DFT results

CrFeZnTl (P4mm) | SevenNet-0 (machine-learned potential) (remark: not the ground state) | Voigt–Reuss–Hill shear modulus 15.81 GPa | E_VRH 45.02 GPa | C11 116.0 GPa | C12 110.8 GPa | C13 81.39 GPa | C33 111.0 GPa
monoclinic NbHfO4 (Pc, no. 7) | MACE-MPA-0 (machine-learned potential) | Voigt–Reuss–Hill shear modulus 85.58 GPa | E_VRH 227.0 GPa | Poisson's ratio (Hill) 0.326 | polycrystalline longitudinal sound velocity 6.285 km s⁻¹ | transverse acoustic velocity vT in polycrystalline form 3.192 km s⁻¹ | elastic Debye temperature θD 478.1 K
CuPt-ordered AlGaAs2 | DFT-LDA | Voigt–Reuss–Hill shear modulus 44.22 GPa | E_VRH 110.6 GPa | Poisson's ratio (Hill) 0.251 | estimated Vickers hardness (empirical correlation) 6.677 GPa | polycrystalline longitudinal sound velocity 5.377 km s⁻¹
HfPtSe4 (P2/m) | MACE-MPA-0+D3(BJ) (machine-learned potential) | Voigt–Reuss–Hill shear modulus 17.60 GPa | E_VRH 46.38 GPa | Poisson's ratio (Hill) 0.317
rhombohedral Nb2Ta2HfC5 (R3m, no. 160) | SevenNet-0 (machine-learned potential) | Voigt–Reuss–Hill shear modulus 134.5 GPa | E_VRH 349.9 GPa | C11 456.6 GPa | C12 186.8 GPa | C13 229.2 GPa | C33 428.2 GPa
HfNiPb (F-43m) | PET-OMat-S (machine-learned potential) | Voigt–Reuss–Hill shear modulus 65.86 GPa | E_VRH 166.8 GPa | C11 221.6 GPa | C12 67.25 GPa | C44 59.23 GPa | Poisson's ratio (Hill) 0.266
cubic AgSr2O6I (Fm-3m, no. 225) | DFT (PBEsol) (remark: doubtful) | Voigt–Reuss–Hill shear modulus 23.47 GPa | E_VRH 65.78 GPa | C11 170.2 GPa | C12 82.14 GPa | C44 14.97 GPa | Poisson's ratio (Hill) 0.402
cubic perovskite calcium titanate | MACE-MPA-0 (machine-learned potential) | Voigt–Reuss–Hill shear modulus 101.2 GPa | E_VRH 255.7 GPa | C11 332.5 GPa | C12 104.1 GPa | C44 93.30 GPa | Poisson's ratio (Hill) 0.264; vs experiment: CaTiO3 (Pnma): shear modulus = 105.5 GPa (polycrystal, pulse-echo ultrasonics); CaTiO3 (perovskite, Pnma): Poisson's ratio = 0.25